{"formula": "MgV₄O₁₀", "sg": "P1̄", "xc": "r2SCAN+U", "density [g/cm³]": 3.54, "energy above the lowest-energy combination of other phases [meV/atom]": 20}
{"formula": "SbNS₂F₆(111̄)", "sg": "C2/m", "xc": "r2SCAN+rVV10", "ionisation energy [eV]": 8.44}
{"formula": "Fe₂CoAl", "sg": "P4/nmm", "xc": "r²SCAN", "K_0 [GPa]": 164}
{"formula": "CIPS (CuInP2S6)", "sg": "Cc", "xc": "HSE06", "calculated E_g^dir [eV]": 2.69}
{"formula": "hocartite (Ag₂FeSnS₄)", "xc": "HSE06", "calculated bandgap [eV]": 1.71}
{"formula": "Mn₃Fe₂Si₃", "sg": "P6₃/mcm", "xc": "r²SCAN", "volume [A^3/atom]": 12.2}
{"formula": "Sr2EuSbO6", "sg": "P21/c", "case": "(10-1) surface", "xc": "r²SCAN", "specific surface energy [J/m²]": 1.18}
{"formula": "KNb₃O₈ (potassium triniobate)", "sg": "P2₁/c", "xc": "HSE06, of the electrons alone, at long wavelengths", "birefringence": 0.105, "RI": 2.067}
{"formula": "Ti2MnB2", "sg": "P4/mbm", "case": "(201) surface, no spin", "xc": "r²SCAN", "specific surface energy [J/m²]": 3.32}
{"formula": "Mg₂SnSiAs₄", "sg": "I4̄", "case": "temperature: 300", "xc": "HSE06", "BTE-calculated κ_latt in the direction of easiest heat flow at 300 K (DFT-HSE06) [W/m·K]": 14.19, "HSE06-BTE average κ_lat at 300 K with no isotope scattering [W/m·K]": 14.28, "HSE06-BTE ratio of four-phonon to total scattering for heat-conducting modes at T = 300 K [%]": 8.8, "κ-weighted median phonon MFP (HSE06, BTE, 300 K) [nm]": 242.2, "phonon thermal conductivity along a at 300 K from the BTE with HSE06 force constants [W/m·K]": 13.90, "lattice thermal conductivity along the b axis at 300 K from the Boltzmann transport equation with HSE06 [W/m·K]": 13.90}
{"formula": "Dy₂InGe₂", "sg": "P4/mbm", "xc": "r2SCAN with the coupling to phonons", "Sommerfeld coefficient γ (r2SCAN, SOC-corrected where applicable) [mJ/(mol K²)]": 8.06}
{"formula": "inverse perovskite Sc₃InN", "xc": "r2SCAN, from the Fermi surface", "⟨ω_p⟩ [eV]": 2.96}
{"formula": "Tl3F5", "sg": "Pnma", "xc": "r2SCAN0", "total magnetic moment per atom [μ_B/atom]": 0.00}
{"formula": "AgHg₂InSe₄", "sg": "Cm", "xc": "r2SCAN+rVV10", "G-modulus [GPa]": 12, "E-modulus [GPa]": 33}
{"formula": "NaCd₄P₃", "sg": "R3̄m", "xc": "r2SCAN+rVV10", "G-modulus [GPa]": 26, "E-modulus [GPa]": 66}
{"formula": "CaBe2Ge2-type SrPd₂Sb₂(100)", "xc": "r²SCAN", "electron work function [eV]": 4.06}
{"formula": "TiV₂C", "sg": "Cmcm", "xc": "r²SCAN", "degree of current spin polarization (negative when minority-spin dominated) [%]": 0.00, "lowest Drude plasma frequency in any crystal direction [eV]": 2.64, "intraband plasma frequency maximised over crystal directions [eV]": 3.59, "ρλ product [10⁻¹⁶ Ω m²]": 13.1, "best-axis resistivity scaling figure of merit ρ_0 × λ [10⁻¹⁶ Ω m²]": 10.3, "resistivity × electron MFP, worst axis [10⁻¹⁶ Ω m²]": 21.0}
{"formula": "LiNi₂O₄", "sg": "Imma", "xc": "r2SCAN+U", "enthalpy of formation [eV/atom]": -1.23}
{"formula": "orthorhombic platinum monogermanide(001)", "xc": "r²SCAN", "electron work function [eV]": 4.76}
{"formula": "Sb8Te9", "sg": "R-3m", "xc": "Boltzmann equation in r2SCAN+D4", "off-diagonal fraction κ_OD/κ_L at 300 K (BTE, r2SCAN) [%]": 20.00, "mean relative phonon linewidth at 300 K (dispersion-corrected r2SCAN) [%]": 3.5}
{"formula": "AgAlO2", "sg": "Pna21", "xc": "r²SCAN", "volume [A^3/atom]": 12.7, "experiment": "volume 12.73 Å³/atom (diffraction)"}
{"formula": "HfZr₂C", "sg": "R3̄m", "xc": "Ziman's formula (on r2SCAN's electron-phonon coupling, with PBEsol's spin-orbit correction)", "phonon-limited (1/ρ)(dρ/dT) at T = 300 K [% per K]": 0.363}
{"formula": "Ca₃WO₆ (tricalcium tungstate)", "sg": "P2₁/c", "xc": "r²SCAN", "electron band mass [mₑ]": 1.32}
{"formula": "half-Heusler LaPdBi", "xc": "r²SCAN", "enthalpy of formation [eV/atom]": -1.10}